Task: estimate the DFT (PBEsol) result for orthorhombic Ag$_{5}$Pt (Cmmm) (fixed Rh$_{5}$Pt cell) (remark: without LO-TO splitting).
Answer: top zone-centre optical mode 273 cm-1

Task: estimate the DFT (PBEsol) result for monoclinic LaTaO$_{4}$ (P2/c) (remark: without LO-TO splitting).
Answer: top zone-centre optical mode 780 cm-1
In the lab, LaTaO4 (P21/c) shows a highest zone-centre phonon of 832 cm⁻¹ (polycrystal, 97.5% dense, infrared reflectivity fit).